Computed values

Ca2ZnN2 (I4/mmm, tetragonal), +0.8% biaxial strain in the (001) plane by PBEsol (remark: doubtful) -> static dielectric constant 15.9
rock-salt magnesium sulfide, -1% biaxial strain in the (001) plane by LDA -> static dielectric constant 13.5; vs expt.: unstrained MgS (rock salt, Fm-3m): static permittivity = 11
hexagonal lanthanum oxide, +3% biaxial strain in the (0001) plane, other dimensions held by PBEsol -> static dielectric constant 39.8; vs expt.: unstrained La2O3 (hexagonal, P-3m1): static permittivity = 30
Al2PAs (R3m), at 0.5 GPa by PBE -> static dielectric constant 10.9
zinc-blende boron phosphide (F-43m, cubic) by PBE -> static dielectric constant 9.3; vs expt.: static permittivity = 11
GaAl4PAs4 (R3m, rhombohedral), +1% biaxial strain in the (0001) plane by PBE (remark: doubtful) -> static dielectric constant 12.3
Cu3TeS3Cl (R3m, rhombohedral), +1% biaxial strain in the (11-20) plane by r²SCAN (remark: doubtful) -> static dielectric constant 11.4
cubic barium chloride, +0.5% uniaxial strain along [001] by LDA -> static dielectric constant 6.9; vs expt.: unstrained BaCl2 (Pnma): static permittivity = 9.81 (298 K)